When NbTiB2 [P4/mmm] (fixed TiNbC2 cell) is calculated with DFT (LDA), the electronic density of states near the Fermi level (within about 0.2 eV) is 0.306 states/eV per atom and the average v_F is 7.361 10⁵ m/s.
When ZrHfSr2O6 [Amm2] is calculated with SevenNet-l3i5 (machine-learned potential) (remark: without LO-TO splitting), the ω_max(Γ) is 747 1/cm.
We ran PET-OMAD-S (machine-learned potential) on CoCuSi2 [Pmc21] (+1.5% biaxial strain in the (001) plane) and found that its strain energy is 3.420 meV/atom and its average in-plane normal stress (+ tensile, − compressive) is 2.954 GPa.
When Co4V2NbB7 [Cmcm] is calculated with DFT-PBE, the largest atomic spin magnetic moment is 0.280 μB.
We ran DFT-PBEsol on rutile HfO2 [P42/mnm] (+3.6% uniaxial strain along [100]) and found that its mean atomic volume is 12.4 Å³/atom. In the lab, unstrained HfO2 (P21/c) shows a volume of 11.53 Å³/atom (diffraction).
We ran DFT-PBE on a 2D sheet of ordered W0.5Mo0.5S2 (in-plane strain: -1%, biaxial) and found that its strain energy is 3.403 meV/atom and its average in-plane stress (tensile positive) is -1.765 N/m.
When ordered Sn0.625Ge0.375 [P-43m] ((001)-plane biaxial strain: +1.2%) is calculated with MACE-MPA-0 (machine-learned potential), the mean atomic volume is 30.7 Å³/atom.
When LiBSe2 [R3m] is calculated with DFT-PBE (remark: without LO-TO splitting), the ω_max(Γ) is 765 1/cm.
We ran WC on MnHgTe2 [Cm] and found that its largest atomic spin magnetic moment is 3.989 μB.
When gamma-Ge3N4 [Fd-3m] is calculated with revPBE, the calculated electronic band gap is 2.28 eV.
When Sn2ZrHfO8 [I-4] is calculated with DFT-r2SCAN (remark: doubtful), the harmonic mean of the directional hole effective masses is 2.109 m_0.
We ran MACE-MPA-0 (machine-learned potential) on Ni7Co2Fe3 [Pmm2] ((001)-plane biaxial strain: +1.2%) and found that its mean atomic volume is 11.3 Å³/atom.